First-principles data

r²SCAN gives the (10-10) surface plane of hexagonal InGa2P3 (space group No. 186) (3.4 Å film) an IP of 5.52 eV. revPBE gives the (11-20) surface plane of trigonal lanthanum lutetium oxide (space group No. 156) (3.8 Å film) an IP of 4.13 eV. PBE+D3(BJ) predicts that a 2D form of delta-gallium selenide (space group No. 186) (4 layers) has an IP of 5.24 eV. Experiment gives GaSe (P-6m2) an ionisation energy of 5.4 eV (ultraviolet photoemission in ultrahigh vacuum). rev-vdW-DF2 predicts that the (110) surface plane of chalcopyrite-type zinc tin phosphide (4.0 Å film) has an IP of 5.51 eV. In experiments on ZnSnP2 (I-42d), the ionisation energy is 5.2 eV. r²SCAN+D3(BJ) gives a 2D form of rhombohedral scandium chloride (space group No. 148) (1 layer) an IP of 8.54 eV. HSE03 predicts that the (100) surface plane of tetragonal lanthanum copper oxyselenide (space group No. 129) (8.0 Å film) has an IP of 4.13 eV. HSE06@PBE predicts that the (100) surface plane of matlockite (PbFCl) (space group No. 129) (8.1 Å film) has an IP of 7.49 eV. r²SCAN+rVV10 gives a sheet of GeBi2Te4 (space group R-3m) (1 layer) an IP of 5.40 eV. GGA-PBEsol predicts that the (111) surface plane of diamond-cubic germanium (space group No. 227) (16.6 Å film, hydrogen-capped) has an IP of 4.38 eV. GGA-PBEsol predicts that the (0001) surface plane of rhombohedral InGaO3 (space group No. 148) (14.3 Å film) has an IP of 6.23 eV. GGA-PBEsol gives the (010) surface plane of monoclinic BaNCSCl (space group No. 11) (9.1 Å film) an IP of 5.72 eV. LDA gives the (100) surface of Sr2ZrTiO6 (space group I4/m) (8.3 Å film) an IP of 6.40 eV. r²SCAN+D3(BJ) predicts that a sheet of beta-MgCl2 (space group P-3m1) (2 layers) has an IP of 8.58 eV. PBEsol+D3(BJ) predicts that a (10-10) film of GaSb (about 11 Å thick, with P for the outermost Sb) has an IP of 4.91 eV. PBE+D3(BJ) predicts that the (001) surface plane of tetragonal K2MgH2F2 (space group No. 139) (13.3 Å film) has an IP of 4.08 eV. PBE+D3 predicts that a 2D form of boron phosphide has an IP of 5.11 eV. MS2 gives the (010) surface plane of monoclinic B4N3P (space group No. 8) (5.4 Å film) an IP of 5.86 eV. rVV10 gives a 2D form of rhombohedral thallium(I) oxide (space group No. 166) (1 layer) an IP of 4.96 eV. PBEsol+D3(BJ) predicts that a 2D form of trigonal ordered GaSe0.5S0.5 (space group No. 164) (2 layers) has an IP of 5.59 eV. HSEsol gives the (100) surface plane of tetragonal SnSi2 (space group No. 141) (6.1 Å film, hydrogen-capped) an IP of 4.92 eV. GGA-PBE gives S substituting for O in a sheet of H3OCl (1 in 4) (remark: doubtful) an IP of 7.75 eV. rSCAN gives the (100) surface of HfO2 (space group P42/nmc) (10.7 Å film) an IP of 6.04 eV. GGA-PBEsol predicts that a (001) surface slab of lithium iodide (about 15 Å thick, with Na for the outermost Li) has an IP of 5.60 eV. GGA-PBE gives the (100) surface plane of alpha-PbO2-type tin dioxide (7.2 Å film) an IP of 7.93 eV. In experiments on SnO2 (P42/mnm), the ionisation energy is 8.6 eV.